First-principles data

[DFT (r2SCAN)] TiTaCo6 [P-6m2]: calculated bandgap energy = 0.00 eV
[hybrid DFT (HSE06)] Al3NP2 [P3m1], on the lattice of Ga3NP2: calculated bandgap energy = 0.90 eV
[PBEsol+D3(BJ)] B4SbP3 [P-43m]: calculated bandgap energy = 0.80 eV
[DFT (PBEsol)] α-nickel(II) sulfide [P63/mmc], P = 5 GPa: calculated bandgap energy = 0.00 eV; vs observed: NiS (hexagonal NiAs-type, low-temperature phase, P63/mmc) at ambient pressure: band gap = 0.15 eV (single crystal, optical reflectivity)
[DFT (PBE)] B4AsN3 [P-43m]: calculated bandgap energy = 0.61 eV
[PBE0@PBE] ZnO (zinc oxide) [F-43m], (001) in-plane biaxial strain of -2%: calculated bandgap energy = 3.16 eV; vs observed: unstrained ZnO (zinc blende, F-43m): band gap = 3.27 eV
[HSE06@PBE] c-boron arsenide: calculated bandgap energy = 1.84 eV; vs observed: band gap = 1.82 eV (zincblende)
[DFT (PBE)] δ-HAlO2 [Pmn21]: calculated bandgap energy = 5.74 eV